Calculated properties

Cu₂ZnSiSe₂S₂ (P1)
functional: HSE06 hybrid DFT
calculated band gap: 2.44 eV

Li2MgGeO4 (Pc)
functional: HSE06 hybrid DFT
calculated band gap: 5.87 eV
measured: Li2MgGeO4 (orthorhombic Pmn2_1, Pmn21): band gap = 5.47 eV (powder, 300 K, diffuse reflectance spectroscopy)